Calculated properties

AuSbPCl (P3m1) by PBE+D3(BJ) (remark: doubtful) -> electronic density of states near the Fermi level (within about 0.2 eV) 0.370 states/eV per atom
ordered In0.25Ga0.75S (P3m1) by LDA -> theoretical E_g^dir 1.230 eV
NaCrSe2 (R-3m) by PW91 -> average volume per atom 21.0 Å^3/atom [lab value: volume = 20.50 Å³/atom (300 K, diffraction)]
Nb2Se3 (P21/m), +2.4% uniaxial strain along [100], other dimensions held by PBE -> electronic density of states near the Fermi level (within about 0.2 eV) 0.495 states/eV per atom, strain energy per atom 3.363 meV/atom, uniaxial stress σ (positive in tension) 1.997 GPa